- GaF3 (R-3c): OFR2 mean atomic volume 11 A^3/atom; vs experiment: volume = 11.77 Å³/atom (293 K, diffraction)
- hcp Zn (P63/mmc): vdW-DF3-opt2 longitudinal sound velocity 4.00 km/s, shear-wave speed 2.28 km/s, Debye temperature 287 K; vs experiment: longitudinal speed of sound = 4.21 km/s (298 K), transverse speed of sound = 2.44 km/s (298 K), Debye temperature = 234 K (3-layer polytype, calorimetric, Debye curve fitted where Cm = half of 3R)